Computed values

[r2SCAN meta-GGA] ordered Ba0.45Sr0.55O (space group R-3m): K0 = 84 GPa
[DD-RSH-CAM] orthorhombic MgSiN2 (space group Pna21): calculated DD-RSH-CAM minimum direct gap minus fundamental gap = 0.46 eV
[r2SCAN meta-GGA] MnCuAs (copper manganese arsenide) (space group Amm2) (remark: the magnetic order is undecided): maximum local magnetic moment = 4.02 μ_B, net magnetization = 0.39 T, abs(P(EF)) = 68 %, lowest energy among non-FM spin configurations, referenced to FM = -185 meV per magnetic atom [experiment: MnCuAs (Pnma): ordered moment = 4.3 μB (for Mn, give or take 0.2, at 6 K, by neutron diffraction, on a single crystal of Cu₀.₉₈Mn₀.₉₆As)]
[GGA-PBE] SrZnPH (space group P4/nmm): ρ = 4.25 g/cm^3, ΔE vs. competing phases = -13 meV/atom, atomisation energy per atom = 2.78 eV per atom
[r2SCAN meta-GGA] CaO2 (calcium dioxide) (space group C2/c): K0 = 99 GPa
[GGA-PBEsol] ordered TaW0.5Mo1.5P (space group Fmm2): ρ = 12.57 g/cm^3, total density of states (TDOS) at EF = 0.36 per eV per atom
[r2SCAN meta-GGA] Cs2Zn3N2S (space group P-1): V/N = 25 Å³ per atom
[r2SCAN meta-GGA] MoGeSi (space group P4/mmm), no spin: ρ = 7.67 g/cm^3, atomisation energy per atom = 4.98 eV per atom, total density of states (TDOS) at EF = 0.084 per eV per atom
[PBEsol+U+V] Ba2CrRuO6 (space group P6_3mc), element: Cr: mean Hubbard parameter U from linear-response calculations = 6.94 eV, metal–ligand Hubbard ⟨V⟩ (LR) = 1.36 eV, d-projected weight at the valence-band maximum (VBM) within PBEsol+U+V = 18 %
[r2SCAN+U] brownmillerite Ca2Cr2O5: V/N = 12 Å³ per atom
[r2SCAN meta-GGA] FeCo6Cu (space group R-3m): ρ = 8.82 g/cm^3, atomisation energy per atom = 4.58 eV per atom, total density of states (TDOS) at EF = 0.813 per eV per atom
[r2SCAN+rVV10] Fr3AlCl6 (space group Pbcm): E_form = -2.2 eV per atom